mTASK run on CuSiO3 (space group Pmma, orthorhombic) (remark: not the ground state) finished: largest atomic spin magnetic moment = 0.707 μB
B3LYP run on K3NaZn2Sn2 (space group Pm), neutral K vacancy (site 2 of 3), 32-atom cell finished: largest atomic spin magnetic moment = 0.068 μB
r2SCAN+D3(BJ) run on cubic double perovskite Sr2AlNbO6, Zn at the Al position, on 1 of 4 sublattice sites finished: largest atomic spin magnetic moment = 0.178 μB
DFT-PBEsol run on TlCdCrCl6 (space group P312, trigonal) finished: largest atomic spin magnetic moment = 2.725 μB
SOGGA11 run on Mn2Cr3AlS8 (space group R-3m, rhombohedral) finished: largest atomic spin magnetic moment = 4.138 μB
DFT-r2SCAN run on Ra2LaOsO6 (space group Fm-3m, cubic) (remark: not the ground state) finished: largest atomic spin magnetic moment = 1.622 μB
DFT (LDA) run on MoZnInF6 (space group P312, trigonal) finished: largest atomic spin magnetic moment = 2.380 μB
DFT-PBEsol run on CaV2O5 (space group Pmmn, orthorhombic) (remark: not the ground state) finished: largest atomic spin magnetic moment = 0.965 μB
DFT-r2SCAN run on Ba2SrMnSO5 (space group I4mm) finished: largest atomic spin magnetic moment = 2.130 μB
HISS run on (100) BaLaFeO4 surface (space group I4mm, tetragonal), thickness t = 3.8 Å finished: largest atomic spin magnetic moment = 3.964 μB
DFT-PBEsol run on Rb2Mn3S4 (space group Ibam, orthorhombic) (remark: not the ground state; doubtful: it relaxed to a cell whose proportions differ from the given one's by over 8%) finished: largest atomic spin magnetic moment = 4.230 μB
PBEsol+U run on Ba3CoTa2O9 (space group P-3m1, trigonal) finished: largest atomic spin magnetic moment = 2.686 μB
DFT-PBEsol run on (11-20) CoOsF6 surface (space group R-3, rhombohedral), thickness t = 5.2 Å finished: largest atomic spin magnetic moment = 2.611 μB
DFT-PBEsol run on ScCrO3 (space group Pnma, orthorhombic) (remark: not the ground state) finished: largest atomic spin magnetic moment = 2.430 μB [expt.: ordered moment = 2.7 μB (for Cr, at 1.5 K, by neutron diffraction, on a powder)]
TPSS run on LiLa2FeO6 (space group R-3, rhombohedral) (remark: not the ground state) finished: largest atomic spin magnetic moment = 2.307 μB
r2SCAN+D3(BJ)-ATM run on In4P3Sb (space group Pmm2, orthorhombic), neutral Sb vacancy, 32-atom supercell (remark: doubtful: the result may have an error that comes from the set-up or the analysis) finished: largest atomic spin magnetic moment = 0.071 μB